{"formula": "BiInSe3", "sg": "P21/m", "xc": "HSE06+D3", "calculated band gap E_g [eV]": 0.80, "observed": "BiInSe3 (alloy, R-3m): band gap 0.85 eV (film, optical)"}
{"formula": "monoclinic KAsH2", "sg": "Cm, #8", "xc": "DFT (r2SCAN)", "magnetization M [μ_B/atom]": 0.00}
{"formula": "trigonal Li-Mg-Rh-Pd compound LiMgRhPd", "sg": "P3m1, #156", "xc": "DFT (r2SCAN)", "V/N [A^3/atom]": 14.6}
{"formula": "orthorhombic Ce-Rh compound CeRh", "sg": "Cmcm, #63", "xc": "DFT (r2SCAN)", "crystal density [g/cm^3]": 9.34, "formation energy ΔE_cp relative to the most competing phases [meV atom⁻¹]": -62, "cohesion energy [eV per atom]": 5.50, "Fermi-level density of states [per eV per atom]": 1.42}